Calculated properties

Sr2CdSe3 (space group Immm, orthorhombic) was studied in r2SCAN+D3(BJ) (remark: without LO-TO splitting), where its highest phonon wavenumber at q = 0 (without LO–TO splitting) equals 172 cm-1.

In2BP2Sb (space group P3m1, trigonal) was studied in DFT (PBEsol), where its lowest zone-center optical phonon frequency (negative if imaginary) equals 16.37 cm-1.

Within HSEsol, MnAl (space group P4/mmm, tetragonal) (remark: doubtful) is found to have a mean atomic volume of 14.5 Å^3/atom.

Within DFT (r2SCAN), AuInSn2 (space group P4/mmm) (remark: doubtful) is found to have a DOS within ~0.2 eV of E_F of 0.427 states/eV per atom and an average Fermi velocity of 8.483 10⁵ m/s.

ReIr5 (space group Cmmm, orthorhombic) ((001)-plane biaxial strain: +1.5%) was studied in DFT (r2SCAN), where its lowest zone-center optical phonon frequency (negative if imaginary) equals 86.81 cm-1.

epsilon-In2S3 (+1.5% shear, axes [0001] and [1-100]) was studied in DFT (r2SCAN), where its total energy per atom referenced to zero strain equals 0.350 meV atom⁻¹ and its σ_shear equals 0.335 GPa.

Within DFT (PBEsol), BaSrBeAs2 (space group Cmc21, orthorhombic) is found to have a Hill-averaged shear modulus G_H of 24.84 GPa, an isotropic Young's modulus in the Voigt–Reuss–Hill (VRH) scheme of 62.05 GPa, an isotropic Poisson ratio (VRH) of 0.249, a longitudinal sound velocity v_l (polycrystalline) of 4.024 km s⁻¹, a polycrystalline shear wave velocity of 2.326 km s⁻¹ and a Debye temperature derived from elastic moduli of 253.9 K.

Within BEEF-vdW, BiAsSe (space group C2/m, monoclinic) is found to have a calculated E_g of 0.00 eV.

ZrSi3C4 (space group P-4m2, tetragonal) was studied in GW (G0W0 from PBE), where its calculated minimum direct band gap equals 1.434 eV.

Within DFT (r2SCAN), Sr2Pd2Ag (space group C2/m) is found to have an a of 7.462 Å, a b lattice parameter of 9.011 Å, a unit-cell parameter c of 4.630 Å, a crystal density of 6.742 g/cm3, an average distance from each atom to its closest neighbor of 2.910 Å and an avg. distance from Sr to its 15 NNs of 3.477 Å.

CaZn3SeTeS2 (space group Pmm2, orthorhombic) was studied in GLLB-SC, where its CBM effective mass equals 0.21 m0.

fluorite-type LuH2 (+3% shear, axes [001] and [110]) was studied in PET-OMat-S (machine-learned potential) (remark: without LO-TO splitting), where its highest phonon wavenumber at q = 0 (without LO–TO splitting) equals 1196 cm-1. When unstrained LuH2 (Fm-3m) is measured, the highest zone-centre phonon is 1200 cm⁻¹ (powder, Raman spectroscopy).

Within DFT (PBEsol), CsK2InCl6 (space group R3) (-1% biaxial strain in the (0001) plane) (remark: without LO-TO splitting) is found to have a highest phonon wavenumber at q = 0 (without LO–TO splitting) of 262 cm-1.

Within DD-RSH-CAM, AlAsGeSe (space group P3m1, trigonal) is found to have a calculated minimum direct band gap of 1.979 eV.

MgIn2GeN4 (space group I-4, tetragonal) was studied in DFT (PBEsol), where its heat of formation equals -0.34 eV per atom.

Ta2W2Cu (space group C2/m, monoclinic) (in the Ta2W2Mo lattice) was studied in hybrid DFT (HSE06) (remark: without LO-TO splitting), where its highest phonon wavenumber at q = 0 (without LO–TO splitting) equals 187 cm-1.

Pb2O3 (space group P21/c, monoclinic) (under uniaxial strain of +1% in the [100] direction) was studied in hybrid DFT (HSE06), where its calculated E_g equals 1.98 eV.

Within BEEF-vdW, ScZnGa5 (space group P4/mmm, tetragonal) is found to have a mean atomic volume of 18.8 Å^3/atom.

Within SevenNet-0 (machine-learned potential), PbLaZnNbO6 (space group R3, rhombohedral) is found to have a Hill-averaged shear modulus G_H of 36.15 GPa, an isotropic Young's modulus in the Voigt–Reuss–Hill (VRH) scheme of 96.22 GPa, an isotropic Poisson ratio (VRH) of 0.331, a longitudinal sound velocity v_l (polycrystalline) of 4.423 km s⁻¹, a polycrystalline shear wave velocity of 2.224 km s⁻¹ and a Debye temperature derived from elastic moduli of 310.8 K.

MgLaNiSi2 (space group I-4m2, tetragonal) was studied in DFT (PBEsol) (remark: without LO-TO splitting), where its highest phonon wavenumber at q = 0 (without LO–TO splitting) equals 399 cm-1.

Within DFT (r2SCAN), Cr3N (space group P-6m2, hexagonal) (in the Co3N lattice) (remark: without LO-TO splitting) is found to have a highest phonon wavenumber at q = 0 (without LO–TO splitting) of 640 cm-1.

9R Cu was studied in DFT (PBEsol), where its calculated E_g equals 0.00 eV. Measurements on Cu (Fm-3m) find a band gap of 0 eV (a metal, no gap).

Within PBE0, Sr2HfS4 (space group I4/mmm, tetragonal) is found to have a calculated minimum direct band gap of 2.375 eV.

PbCdSTe (space group R3m, rhombohedral) was studied in DFT (PBEsol) (remark: without LO-TO splitting), where its highest phonon wavenumber at q = 0 (without LO–TO splitting) equals 227 cm-1.

Within HISS, LuCo2Ge2 (space group I4/mmm) (-3% uniaxial strain along [001]) is found to have a mean atomic volume of 14.6 Å^3/atom.

Within DFT (PBEsol), CaAg2Ga4 (space group I4/mmm, tetragonal) (remark: without LO-TO splitting) is found to have a highest phonon wavenumber at q = 0 (without LO–TO splitting) of 218 cm-1.

MgZn6Se7 (space group R3m, rhombohedral) was studied in PET-OMat-S (machine-learned potential), where its lowest zone-center optical phonon frequency (negative if imaginary) equals 26.09 cm-1, its direction-averaged lattice contribution to the thermal conductivity at room temperature equals 11.00 W m⁻¹ K⁻¹, its lattice thermal conductivity perpendicular to the c axis at room temperature equals 11.36 W m⁻¹ K⁻¹, its c-axis κ_lat at room temperature equals 10.29 W m⁻¹ K⁻¹ and its average lattice thermal conductivity of the isotopically pure crystal at room temperature equals 11.49 W m⁻¹ K⁻¹.

Within DFT (LDA), Cu3PS4 (space group P-43m, cubic) is found to have a heat of formation of -0.38 eV per atom.

Within PET-OMAD-S (machine-learned potential), L12 TaRh3 (uniaxial strain ∥ [001]: +2.4%, transverse dimensions constant) (remark: without LO-TO splitting) is found to have a highest phonon wavenumber at q = 0 (without LO–TO splitting) of 215 cm-1.

Within DFT (PBEsol), AgInGa4S4Se4 (space group P-42m, tetragonal) (+0.75% shear, axes [110] and [001]) (remark: without LO-TO splitting) is found to have a highest phonon wavenumber at q = 0 (without LO–TO splitting) of 337 cm-1.

Within DFT (PBEsol), Y2BiSbS6 (space group Pm, monoclinic) (remark: doubtful) is found to have a hole effective mass (harmonic mean over directions) of 0.641 m0.

Within PBEsol+SOC, AlGaP2O8 (space group C2, monoclinic) is found to have a calculated minimum direct band gap of 5.013 eV.